DFT results

LDA gives ordered W0.5Mo0.5SeTe (space group P3m1) (under uniaxial strain of -0.75% in the [11-20] direction) (remark: doubtful) a mean electron effective mass of 0.57 electron masses. PBEsol gives Ni4SiGe (space group P-6m2) a formation energy of -0.5 eV per atom. AM05 gives ordered ZnS0.75Se0.25 (space group P3m1) a computed smallest direct gap of 1.439 eV. PBEsol predicts that NbZr2GeO8 (space group P-4m2) (remark: doubtful) has a density of states within about 0.4 eV of the Fermi level of 0.207 states/eV per atom. PBEsol predicts that Li2Sr6SbAsO12 (space group R-3) (+0.8% (11-20) biaxial strain) has an energy relative to the unstrained cell of 1.001 meV/atom and a mean in-plane stress, positive in tension of 1.505 GPa. PBEsol gives Co3Pd (space group Imm2) (spin-polarized, FM) a net magnetic moment of 1.4 μB per atom. PBE predicts that γ''-iron mononitride has a density of states within about 0.2 eV of the Fermi level of 0.652 states/eV per atom and a mean Fermi velocity of 3.665 10⁵ m/s. PBE gives an atomically thin sheet of HfZrNbSe6 a formation energy of -1.1 eV per atom. rev-vdW-DF2 gives CuIn4GaS8 (space group F-43m) (+2% (111) biaxial strain, out-of-plane dimension fixed) a density of states within about 0.4 eV of the Fermi level of 0.104 states/eV per atom. PBE predicts that RhCo3 (space group Pmm2) (under uniaxial strain of +1.5% in the [001] direction) has a volume of 12 Å³ per atom. r2SCAN predicts that Ni2CoIn3 (space group Cmmm) (remark: doubtful: the average over energy may be far from the value at the Fermi level itself, and can even change the other way) has a density of states within about 0.2 eV of the Fermi level of 0.564 states/eV per atom. PBEsol predicts that ordered SrHf0.5Ti0.5O3 (space group Amm2) (under uniaxial strain of +2.4% in the [100] direction) has a mean electron effective mass of 2.13 electron masses. rSCAN gives MoAs (molybdenum monoarsenide) (space group P63/mmc) (lattice fixed to that of CrAs) a density of states within about 0.2 eV of the Fermi level of 1.100 states/eV per atom and a mean Fermi velocity of 3.295 10⁵ m/s. optB88-vdW predicts that CrMoN2 (space group P63/mmc) (+1.2% (0001) biaxial strain) has a volume of 9 Å³ per atom. In the lab, unstrained EuAg5 (P6/mmm) shows a volume of 21.17 Å³/atom (diffraction). PBE predicts that EuAg5 (space group P6/mmm) (+1% (0001) biaxial strain) has a volume of 22 Å³ per atom. CHGNet 0.3.0 (machine-learned potential) predicts that SnGe2Se2Te (space group P3m1) (+1.5% uniaxial strain along [11-20]) has an energy relative to the unstrained cell of -0.275 meV/atom and a uniaxial stress, positive in tension of 0.002 GPa. PBEsol gives GaGe (space group I-4m2) a formation energy of 0.1 eV per atom. Measurements on In (I4/mmm) find a volume of 26.14 Å³/atom (diffraction). PET-MAD-S 1.6 (machine-learned potential) gives In (indium metal) (space group P6/mmm) a volume of 26 Å³ per atom. PET-OMat-S (machine-learned potential) predicts that NbTi3Si2Ge2 (space group Pmmm) has a volume of 16 Å³ per atom. CHGNet 0.3.0 (machine-learned potential) gives Pt3Al (space group Pm-3m) a lowest optical phonon at the zone centre (negative if imaginary) of 41.80 cm⁻¹. PW91 gives Cr2Nb4C3 (space group P-3m1) (remark: doubtful) a density of states within about 0.2 eV of the Fermi level of 0.665 states/eV per atom. PET-OMat-S (machine-learned potential) gives RbAuC2N2 (space group R-3) (-0.8% (0001) biaxial strain) an energy relative to the unstrained cell of 0.081 meV/atom and a mean in-plane stress, positive in tension of -0.059 GPa. In experiments on AlN (P63mc), the volume is 10.43 Å³/atom (diffraction). SCAN predicts that AlN (aluminium nitride) (space group Fm-3m) has a volume of 8 Å³ per atom. PBEsol gives Zn3S2Se (space group R3) a mean electron effective mass of 0.15 electron masses. PBEsol gives an atomically thin sheet of ZrSnSe4 a work function of 5.8 eV. PBE gives BaSrOSe (space group P4/mmm) (at 6 GPa) a volume of 25 Å³ per atom. PBEsol gives Ge2CO6 (space group C222) a volume of 13 Å³ per atom. PBE gives Pb2SbNbO6 (space group Amm2) (+2% (010) biaxial strain) a volume of 20 Å³ per atom. PBE predicts that ordered Zr0.5Ti0.5N (space group R-3m) (under 20 GPa) has a volume of 10 Å³ per atom. revPBE predicts that ordered Sc0.8Al0.2N (space group I4/mmm) has a formation energy of -1.8 eV per atom. MACE-MPA-0 (machine-learned potential) gives SnSi5 (space group I-4m2) (-1.2% uniaxial strain along [100]) an energy relative to the unstrained cell of 1.042 meV/atom and a uniaxial stress, positive in tension of -1.224 GPa. AM05 predicts that ZrVCSi (space group R3m) (remark: doubtful: it includes the strain energy of another functional's geometry) has a formation energy of -0.5 eV per atom.